1. tetragonal ZrO2, uniaxial strain ∥ [110]: +1%, transverse dimensions constant: PBE0@PBE computed minimum vertical band gap 6.807 eV; vs experiment: ZrO2 (tetragonal, P42/nmc): smallest direct gap 5.87 eV (film, nanostructure, 5 nm layers in Al2O3 nanolaminate, Al2O3 absorption subtracted, optical transmission and reflection)
2. AlGaInAs3 [No. 8]: DFT-PBEsol direction-averaged hole mass mh (harmonic mean) 0.094 m_0, Hill shear modulus 35.51 GPa, Hill-averaged Young's modulus 90.16 GPa, polycrystalline Poisson's ratio ν (Hill average) 0.270, empirically estimated Vickers hardness 5.362 GPa
3. tetragonal MoBaO4: DFT-PBEsol (remark: without LO-TO splitting) highest optical phonon frequency at Γ 886 cm^-1; vs experiment: highest zone-centre phonon 892 cm⁻¹ (spontaneous Raman)
4. Ni2CoCrB4 [No. 6], -0.75% isotropic strain within the (001) plane: MACE-MPA-0 (machine-learned potential) ΔE vs. the undeformed cell 1.094 meV atom⁻¹, mean in-plane stress (negative in compression) -2.936 GPa
5. Sn4Ni3 [No. 12], +1.6% biaxial strain in (010), no Poisson relaxation: DFT-PBEsol DOS within ~0.2 eV of EF 0.417 states/eV per atom, ΔE vs. the undeformed cell 6.705 meV atom⁻¹, mean in-plane stress (negative in compression) 3.854 GPa
6. TiPbO2S [No. 99], under 5 GPa: DFT-HSE06 computed E_gap 1.6 eV
7. rock-salt ZnO, -0.5% isotropic strain within the (001) plane: DFT-PBEsol lowest Γ-point phonon frequency excluding acoustic modes (imaginary reported as negative) 212.5 cm^-1
8. In2SeS, sheet: MACE-MPA-0 (machine-learned potential) average in-plane Young's modulus of the sheet 52.99 N/m
9. Ni3Fe [R-3m]: DFT-PBE magnetic moment per atom 1.1 μB/atom; vs experiment: Ni3Fe (Pm-3m): saturation moment per atom 1.183 μB (magnetic induction)
10. SnSi7 [No. 38], +2% isotropic strain within the (001) plane: GFN1-xTB (tight binding) atomic volume 23 Å^3/atom
11. Cr3NbC4 [No. 12], ferromagnetic: rev-vdW-DF2 DOS within ~0.4 eV of EF 0.713 states/eV per atom, spin polarization around the Fermi energy 30.65 %, largest atomic spin magnetic moment 1.593 μ_B
12. NiAs-type SnPt [No. 194]: DFT-PBEsol DOS within ~0.2 eV of EF 0.366 states/eV per atom, average vF 9.672 10⁵ m/s, melting temperature 1405 K; vs experiment: melting point 1281 °C (thermal analysis)
13. SnBa2O4 [No. 139]: WC computed E_gap 2.4 eV
14. BiHfCl, freestanding sheet, ε_biax = +2% in plane: DFT-PBE DOS within ~0.2 eV of EF 0.599 states/eV per atom, average in-plane stress (tensile positive) 1.854 N/m
15. Ga4NiSm [No. 63]: DFT-PBE unit-cell edge length a 4.146 Å, lattice parameter b 15.55 Å, c-axis length 6.597 Å
16. NbTaO5 [No. 6], under 12 GPa: DFT (LDA) unit-cell edge length a 3.646 Å, c-axis length 6.444 Å, density ρ 7.326 g/cm^3
17. Mn2Fe3Co3 [Pmm2], +3.6% uniaxial strain along [100]: DFT-r2SCAN computed E_gap 0.0 eV
18. wurtzite HgTe: MACE-MPA-0 (machine-learned potential) single-crystal elastic constant C44 11.32 GPa, polycrystalline Poisson's ratio ν (Hill average) 0.333, longitudinal sound velocity vl (polycrystalline) 2.678 km s⁻¹, transverse wave speed cT in a polycrystalline solid 1.340 km s⁻¹, θD from elastic constants 134.2 K; vs experiment: HgTe (F-43m): Poisson's ratio 0.344 (isotropic average of measured elastic constants), longitudinal speed of sound 2.76 km/s (298 K), Debye temperature 141.5 K
19. VInSi2S2 [No. 99]: SevenNet-l3i5 (machine-learned potential) (remark: doubtful: it relaxed to a cell whose proportions differ from the given one's by over 8%) lowest Γ-point phonon frequency excluding acoustic modes (imaginary reported as negative) -77.28 cm^-1
20. YLa [No. 187], under 2 GPa: DFT-PBE (remark: without LO-TO splitting) highest optical phonon frequency at Γ 103 cm^-1
21. In2SbBi [No. 99], +2.25% isotropic strain within the (001) plane: PBE+D3(BJ) (remark: doubtful) DOS within ~0.4 eV of EF 0.356 states/eV per atom
22. InP [No. 123]: DFT-PBEsol atomic volume 21 Å^3/atom; vs experiment: InP (F-43m): volume 25.03 Å³/atom (diffraction)
23. WTiHfN3 [No. 156]: DFT (LDA) formation energy -1.5 eV/atom
24. Au2Cs2I3Cl3 [No. 42]: DFT-PBE atomic volume 39 Å^3/atom
25. LiBi [P4/mmm], +2.4% uniaxial strain along [100]: DFT (LDA) (remark: doubtful: the k-mesh, or the interpolation on it, may be too coarse) ΔE vs. the undeformed cell -0.228 meV atom⁻¹, tension-positive uniaxial stress 0.419 GPa
26. anti-PbCl2-type Cs2Se, input space group Pnma, No. 62: DFT-r2SCAN density ρ 4.247 g/cm^3, average nearest-neighbor distance ⟨dNN⟩ 3.578 Å, unit-cell edge length a 8.918 Å, lattice parameter b 5.560 Å, c-axis length 10.88 Å, minimum pair distance r_min around Cs sites 3.535 Å; vs experiment: Cs2Se (phase not stated): density 4.39 g/cm³ (pycnometric)
27. SnSi3 [P-4m2], +1.5% uniaxial strain along [110]: PET-OMat-S (machine-learned potential) (remark: without LO-TO splitting) highest optical phonon frequency at Γ 442 cm^-1
28. GeZr2O6 [No. 5], uniaxial [001] strain of +1.5%: GW (G0W0 from PBE) computed E_gap 6.5 eV
29. Cu2SSe [No. 160]: MACE-MPA-0 (machine-learned potential) (remark: without LO-TO splitting) highest optical phonon frequency at Γ 282 cm^-1
30. hexagonal Na3Sb [No. 194], uniaxial [1-100] strain of +1%: DFT-r2SCAN computed minimum vertical band gap 0.969 eV; vs experiment: unstrained Na3Sb (α, P63/mmc): band gap 1.1 eV
31. PbSiGe2 [Ima2], C2 order: DFT-PBEsol DOS within ~0.4 eV of EF 0.156 states/eV per atom, energy difference ΔE with respect to the P-4m2 ordered configuration 10.98 meV atom⁻¹
32. CuSr2O4 [No. 139], uniaxial [001] strain of -3%: vdW-DF computed E_gap 0.0 eV